| Compound | Symmetry | System | Method | Remark | Result | measured |
|---|---|---|---|---|---|---|
| C3 Hf4 O2 Zr2 | #5 | - | LDA | doubtful: it includes the strain energy of another functional's geometry | heat of formation -1.7 eV per atom | - |
| Ba2 H1 Sb1 | #129 | - | r²SCAN | - | atomic volume 32 Å^3/atom | - |
| C6 Hf4 Nb1 Ti1 | #156 | neutral C$_{\mathrm{i}}$, 48-atom cell, μ$_i$ = μ$_i$(pure element) | AM05 | doubtful: it includes the strain energy of another functional's geometry | defect formation enthalpy ΔH$_f$ 2.4 eV | - |
| O15 Sb3 Sr5 Ta1 | #156 | - | r²SCAN | - | heat of formation -2.6 eV per atom | - |
| (110) Ca4 Pd5 Zr1 surface | #123 | 9.7 Å thick | rev-vdW-DF2 | - | electron work function 3.1 eV | - |
| (001) In6 Ni1 Rh5 surface | #10 | 20.5 Å thick | r2SCAN+rVV10 | - | DOS within ~0.2 eV of E$_F$ 0.419 states/eV per atom | - |
| Mo1 Nb2 Ru1 | #225 | Pb$_{\mathrm{Mo}}$, 1-in-8 replacement | rev-vdW-DF2 | doubtful: it includes the strain energy of another functional's geometry | ΔE$_{sub}$ 3.0 eV | - |
| In3 Ni1 | #136 | Cd$_{\mathrm{In}}$ (6-fold site), 1-in-24 replacement | r2SCAN+SOC | - | DOS within ~0.4 eV of E$_F$ 0.449 states/eV per atom | - |
| Ag1 Co1 Cu3 | #160 | - | PBEsol+DMFT | - | highest long-lived on-site d-electron moment in the paramagnetic (PM) phase 1.112 μB; largest instantaneous d-electron local moment 1.700 μB | - |
| Ti5Zn4Al | P4/mmm | - | r²SCAN | doubtful | incompressibility 117 GPa | - |
| Ca1 F3 Rb1 | #127 | - | HSE | - | calculated VBM–CBM gap 8.6 eV | Ca1 F3 Rb1 (Pm-3m): band gap 10.9 eV |
| B3 Ir2 | #194 | - | HSE | doubtful: it includes the strain energy of another functional's geometry | heat of formation -0.2 eV per atom | - |
| (110) Ga1 Mo1 O4 surface | #109 | 6.9 Å thick | HSE | - | electron affinity 5.1 eV | - |
| (11-20) C2 Ga1 Se1 Ti4 surface | #187 | 6.3 Å thick | GGA-PBEsol | - | DOS within ~0.2 eV of E$_F$ 0.609 states/eV per atom | - |
| (110) In1 Mg1 Ni1 Rh1 surface | #216 | 8.8 Å thick | LDA | doubtful: it includes the strain energy of another functional's geometry | specific surface energy 1.5 J m⁻² | - |
| As1 In1 P2 Se6 | #4 | - | r²SCAN | - | electron effective mass m* 0.48 m0 | - |
| Cu1 Ga2 Mn1 Rh2 Ti2 | #115 | neutral V$_{\mathrm{Ga}}$, 32-atom host supercell | r2SCAN+rVV10 | - | DOS within ~0.4 eV of E$_F$ 0.483 states/eV per atom | - |
| Rh4NiZn | C2/m | (100) surface, 13.0 Å film | HSE | - | DOS within ~0.2 eV of E$_F$ 0.760 states/eV per atom | - |
| In2GaAl3Sb6 | P-4m2 | neutral In vacancy, 24-atom cell | r²SCAN | - | calculated largest energy gap near the Fermi level 0.619 eV; calculated HOMO-LUMO energy gap ΔE$_{HL}$ 0.000 eV | - |
| (010) Br1 F3 Rb1 Sb1 surface | #2 | 20.4 Å thick | HISS | doubtful: it includes the strain energy of another functional's geometry | specific surface energy 0.1 J m⁻² | - |
| MgCdZn2O4 | P-42m | neutral Cd vacancy, 32-atom cell | r²SCAN | - | average outward displacement of the defect's nearest neighbors 0.044 Å; largest host-atom relaxation distance 0.064 Å | - |
| Rb4Mg2IClBr6 | C2/m | - | GGA-PBEsol | - | electron effective mass m* 0.35 m0 | - |
| RhCo | I41/amd | (110) surface, 9.0 Å film | r²SCAN | - | average nearest-neighbor distance 2.491 Å; distance between the top and bottom atomic planes of the slab 7.544 Å; shortest interatomic distance d$_{min}$ 2.442 Å | - |
| ordered AlP$_{0.4}$As$_{0.4}$Sb$_{0.2}$ | #160 | Si$_{\mathrm{P}}$ (site 1 of 2), 1-in-8 replacement | GGA-PBEsol | doubtful: the moment doesn't fit the electron count, so bands are partly filled on this k-mesh | calculated largest energy gap near the Fermi level 0.316 eV; calculated HOMO-LUMO energy gap ΔE$_{HL}$ 0.000 eV | - |
| wurtzite GaP | - | Se$_{\mathrm{Ga}}$, 1-in-24 replacement | r²SCAN | - | unit cell dimension a 3.857 Å; unit-cell edge length c 6.365 Å; average distance from the dopant site to its 4 nearest neighbors 2.586 Å; relative change in volume per atom 1.240 % | - |
| MgGa2SnN4 | Pm | neutral Ga vacancy (site 2 of 2), 32-atom cell, from the pure elements | r²SCAN | - | defect formation enthalpy ΔH$_f$ 7.0 eV | - |
| Nb2WTiSi4 | Pmm2 | - | HSE12s | - | DOS within ~0.4 eV of E$_F$ 0.368 states/eV per atom | - |
| Fe5B2 | Cmmm | (100) surface, 4.3 Å film | AM05 | - | magnetic moment 1.7 μ_B/atom | - |
| (010) In5 Pd6 Zn1 surface | #12 | 13.7 Å thick | r²SCAN | doubtful: the k-mesh, or the interpolation on it, may be too coarse | DOS within ~0.2 eV of E$_F$ 0.388 states/eV per atom | - |
| ordered In$_{0.375}$Ga$_{0.625}$P | #38 | neutral Li$_{\mathrm{i}}$, 32-atom host supercell | HSE | - | calculated largest energy gap near the Fermi level 1.906 eV; calculated HOMO-LUMO energy gap ΔE$_{HL}$ 0.000 eV | - |
| ordered Mo$_{0.5}$W$_{0.5}$PdPt | #25 | - | PET-OMat-S (machine-learned potential) | - | atomic volume 15 Å^3/atom | - |
| Fe1 Rh3 Sc4 | #139 | neutral V$_{\mathrm{Sc}}$, 32-atom cell, μ$_i$ = μ$_i$(pure element) | r2SCAN+rVV10 | doubtful: the cells may be in different spin or electronic states, so their differences needn't come from the stated change | defect formation enthalpy ΔH$_f$ 3.4 eV | - |